TiAs2O7 (C2/c): calculated and measured properties

Volume
- calculated, DFT (r2SCAN): 12.63 Å³/atom
- calculated, r²SCAN+rVV10: 12.45 Å³/atom
- calculated, hybrid DFT (HSE06): 12.67 Å³/atom
- expt.: 12.46 Å³/atom (298 K, diffraction)